{"formula": "LiCa4B3N6", "sg": "Im-3m", "xc": "HSE06", "calculated band gap [eV]": 3.35}
{"formula": "K3Co2F9", "sg": "P-3m1", "xc": "r2SCAN", "net moment [μB per atom]": 0.00}
{"formula": "Cr3Ni", "sg": "P4/mmm", "xc": "r2SCAN", "volume [Å³ per atom]": 12.6}
{"formula": "CaIr3Sn4", "sg": "P4/mmm", "case": "treated as non-magnetic", "xc": "r2SCAN", "energy of formation [eV per atom]": -0.35}
{"formula": "wurtz-stannite Li2CdGeS4", "xc": "HSE06", "net moment [μB per atom]": 0.00}
{"formula": "TiNb6C", "sg": "I4/mmm", "xc": "r2SCAN+rVV10", "density [g/cm³]": 7.86, "energy above competing phases [meV/atom]": 105, "cohesive energy [eV/atom]": 6.81, "states at Fermi level [per eV per atom]": 1.04}
{"formula": "YZnGe", "sg": "P63/mmc", "xc": "r2SCAN", "energy of formation [eV per atom]": -0.78}
{"formula": "Li2IrO4", "sg": "P2/c", "xc": "r2SCAN", "calculated least direct gap [eV]": 0.92}
{"formula": "YRu3B2", "sg": "P6/mmm", "case": "no spin", "xc": "r2SCAN", "bulk modulus [GPa]": 236}
{"formula": "CaICl", "sg": "P-3m1", "xc": "r2SCAN+rVV10", "volume [Å³ per atom]": 33.5}
{"formula": "Na3Be3SiAs2", "sg": "P-6m2", "xc": "r2SCAN", "density [g/cm³]": 2.66, "cohesive energy [eV/atom]": 3.04, "states at Fermi level [per eV per atom]": 0.18}
{"formula": "W3MoAl4", "sg": "P4mm", "xc": "PBE", "volume [Å³ per atom]": 15.6}
{"formula": "ZnMnO2", "sg": "P3m1", "xc": "r2SCAN+U", "volume [Å³ per atom]": 12.6}
{"formula": "Fe2HfBr10", "sg": "P2/c", "xc": "r2SCAN+rVV10", "energy to give off solid Br [eV per Br atom]": 0.51, "mass that the first step gives off as Br [%]": 7.3}
{"formula": "Ti2O3", "sg": "C2/m", "xc": "PBEsol", "energy of formation [eV per atom]": -2.98, "measured": "Ti2O3 (corundum, R-3c): formation enthalpy = -1537 kJ/mol"}
{"formula": "ZnAlHfN3", "sg": "R3m", "xc": "r2SCAN", "volume [Å³ per atom]": 11.5}
{"formula": "LiTh6Pt3", "sg": "P63mc", "case": "no spin", "xc": "r2SCAN", "energy of formation [eV per atom]": -0.63}
{"formula": "ErCl3", "sg": "C2/m", "xc": "vdW-DF3-opt2", "energy of formation [eV per atom]": -2.48, "measured": "formation enthalpy = -992.4 kJ/mol, or -2.571 eV/atom (monoclinic, 298 K)"}
{"formula": "K2Li4SbAs", "sg": "Pmm2", "xc": "r2SCAN", "energy of formation [eV per atom]": -0.70}
{"formula": "MnTi3O6", "sg": "P1", "case": "double counting: following, kelvin: 600", "xc": "PBEsol+DMFT at 600 K, paramagnetic", "gap of the paramagnet by DMFT [eV]": 0.7, "paramagnet's largest lasting local moment along one axis by DMFT [μB]": 4.8, "largest instantaneous local moment along one axis by DMFT [μB]": 4.83}
{"formula": "Bi4Co3MnO12", "sg": "P1", "xc": "r2SCAN", "largest atomic moment [μB]": 2.64, "magnetisation [T]": 0.00, "size of the spin polarisation at Fermi level [%]": 100, "lead of parallel spins over the best other order [meV per magnetic atom]": -118}
{"formula": "KSbS2", "sg": "Cc", "xc": "HSE06+D3", "net moment [μB per atom]": 0.00}
{"formula": "RhSbSe", "sg": "P213", "xc": "HSE06", "calculated least direct gap [eV]": 1.53}
{"formula": "Li2MnS2", "sg": "P-3m1", "xc": "r2SCAN", "volume [Å³ per atom]": 16.1}
{"formula": "Li2RhF7", "sg": "P42/m", "xc": "r2SCAN", "net moment [μB per atom]": 0.00}
{"formula": "TaF5", "sg": "I4/mmm", "xc": "r2SCAN+rVV10", "bulk modulus [GPa]": 28}
{"formula": "FeTcO3", "sg": "P-1", "xc": "r2SCAN+U", "volume [Å³ per atom]": 10.9}
{"formula": "CoPt3O6", "sg": "Cmmm", "xc": "r2SCAN", "shear modulus [GPa]": 81, "Young's modulus [GPa]": 216}
{"formula": "Sb2O3", "sg": "Cmc21", "xc": "r2SCAN+D4", "strongest infrared line [cm⁻¹]": 158, "strength of the strongest infrared line [km/mol per formula unit]": 2403, "strength per volume of all the infrared lines [km/mol per Å³]": 54.12, "highest vibration at Γ, without the longitudinal shift [cm⁻¹]": 748, "measured": "Sb2O3 (Pccn): highest zone-centre phonon = 683.3 cm⁻¹ (powder, Raman)"}
{"formula": "CdNi2O5", "sg": "P-1", "xc": "r2SCAN+U", "energy of formation [eV per atom]": -0.90}
{"formula": "Mn2OCl2", "sg": "I4/mmm", "xc": "a study of an altermagnet's splitting in HSE06 (with r2SCAN+U+rVV10's k-mesh correction)", "mean altermagnetic splitting in HSE06 [eV]": 0.609}
{"formula": "scacchite (MnCl2)", "case": "gap: HSE06, wavelength: 589, thickness: 500", "xc": "an independent-particle absorption spectrum (r2SCAN+U+rVV10, shifted to HSE06's gap)", "Abbe number": 41.0}